Al$_4$P$_2$AsSb [P$\bar{4}$2m] was studied in LDA, where its elastic Debye temperature equals 414.8 K.
SnPbTi$_2$O$_6$ [P4mm] was studied in GGA-PBE, where its elastic Debye temperature equals 332.2 K.
Within GGA-PBE, AgAlTe$_2$ [P$\bar{3}$m1] is found to have an elastic Debye temperature of 149.8 K.
Within GGA-PBEsol, In$_2$GaAlSb$_4$ [Pm] (remark: doubtful) is found to have an elastic Debye temperature of 216.2 K.
Within GGA-PBEsol, Pt$_2$LiIn [P4/mmm] is found to have an elastic Debye temperature of 287.7 K.
Within r2SCAN+rVV10, marcasite-type RuSb$_2$ is found to have an elastic Debye temperature of 377.1 K. Measurements on RuSb2 (Pnnm) find a Debye temperature of 359 K (single crystal, calorimetric, specific heat).
Ga3AlN2P2 [Cmm2] was studied in MACE-MPA-0 (machine-learned potential), where its elastic Debye temperature equals 405.1 K.
Within r²SCAN, Ga$_5$ScN$_6$ [R3] is found to have an elastic Debye temperature of 584.0 K.
Within SevenNet-0 (machine-learned potential), rock-salt GaAs [Fm$\bar{3}$m] is found to have an elastic Debye temperature of 277.7 K. When GaAs (zincblende, F-43m) is measured, the Debye temperature is 346 K (from elastic constants).
CsRbH$_2$ [P4/mmm] was studied in GGA-PBE, where its elastic Debye temperature equals 166.3 K.
SiSn [P63/mmc] was studied in GGA-PBE, where its elastic Debye temperature equals 237.4 K.
Within GGA-PBEsol, ScGa$_2$AlSe$_6$ [R3] is found to have an elastic Debye temperature of 237.2 K.
Within WC, 4H-Ag is found to have an elastic Debye temperature of 224.7 K. In experiments on Ag (phase not stated), the Debye temperature is 215 K (35 to 873 K, calorimetric, heat capacity Debye fit).
Within LDA, InBP$_2$ [R3m] is found to have an elastic Debye temperature of 403.7 K.
Within PET-OMat-S (machine-learned potential), Co$_2$Cd$_2$N [Cmmm] (remark: not the ground state) is found to have an elastic Debye temperature of 237.9 K.
Within GFN1-xTB (tight binding), TaSi3C2Ge2 [Cm] (remark: doubtful: it relaxed to a cell whose proportions differ from the given one's by over 8%) is found to have an elastic Debye temperature of 384.0 K.
Ca2In2O5 [Pmm2] was studied in SevenNet-l3i5 (machine-learned potential), where its elastic Debye temperature equals 355.9 K.
Within GGA-PBEsol, Ni is found to have an elastic Debye temperature of 515.4 K. In the lab, Ni (Fm-3m) shows a Debye temperature of 375 K (fcc).
InBN2 [P-4m2] was studied in revPBE, where its elastic Debye temperature equals 625.9 K.
Within r²SCAN, RuAsSb [Pmn2$_1$] is found to have an elastic Debye temperature of 419.6 K.
Within GGA-PBEsol, Sr$_3$SeTe$_2$ [P$\bar{6}$m2] is found to have an elastic Debye temperature of 214.8 K.
wurtzite AlAs [P6$_3$mc] was studied in PBE+D3, where its elastic Debye temperature equals 378.7 K. Experiment gives AlAs (sphalerite, F-43m) a Debye temperature of 417 K.
GaAl6PAs6 [Cm] was studied in GFN1-xTB (tight binding), where its elastic Debye temperature equals 330.0 K.
Within GGA-PBEsol, ZnInGaTe$_4$ [C2] (remark: doubtful: it relaxed to a cell whose proportions differ from the given one's by over 8%) is found to have an elastic Debye temperature of 189.0 K.
BAl5P6 [Cm] was studied in PET-OMAD-S (machine-learned potential), where its elastic Debye temperature equals 545.5 K.
VNiSi [F$\bar{4}$3m] (constrained to the TaNiSi lattice) was studied in GGA-PBE, where its elastic Debye temperature equals 450.1 K.
Within GGA-PBEsol, alpha-Fe is found to have an elastic Debye temperature of 528.1 K. Experimentally, it has a Debye temperature of 467 K (bulk Fe, approximate value).
Within GGA-PBE, Ca$_6$PBiCl$_6$ [P4/mmm] is found to have an elastic Debye temperature of 303.0 K.
Al7As3Sb4 [Cm] was studied in PET-OMAD-S (machine-learned potential), where its elastic Debye temperature equals 307.3 K.
Within GGA-PBEsol, ZrSi$_5$N$_8$ [R$\bar{3}$m] is found to have an elastic Debye temperature of 1009 K.
TiNbRu2 [P4/mmm] was studied in GGA-PBEsol, where its elastic Debye temperature equals 421.4 K.
B$_3$Al$_2$As$_5$ [C2] was studied in MACE-MPA-0 (machine-learned potential), where its elastic Debye temperature equals 393.2 K.